When BaSn5 in #191 is calculated with MS2, the a is 5.422 Å and the c-axis lattice parameter is 7.098 Å. In experiments on BaSn5 (P6/mmm), a = 5.368, c = 7.097 Å (hexagonal, AlB2-derived variant, 300 K, powder x-ray diffraction with Si internal standard). When rock-salt TaC in Fm-3m is calculated with LDA, the a is 4.414 Å. Experiment gives it a = 4.469 Å (cubic, reaction layer in SiC/Ta/SiC diffusion-bonded joint, X-ray diffraction). We ran PBE0 on InBr3 in C2/m and found that its a is 6.849 Å, its lattice parameter b is 11.860 Å, its c-axis lattice parameter is 7.494 Å and its β is 105.66 deg. Experimentally, InBr3 (C2/m) has a = 6.646, b = 11.641, c = 6.633 Å (diffraction, on the paper's own axes). We ran r2SCAN on K2CuNbS4 in Fddd and found that its a is 5.544 Å, its lattice parameter b is 13.189 Å and its c-axis lattice parameter is 23.213 Å. In experiments on it, a = 5.585, b = 13.132, c = 23.126 Å (diffraction, on the paper's own axes).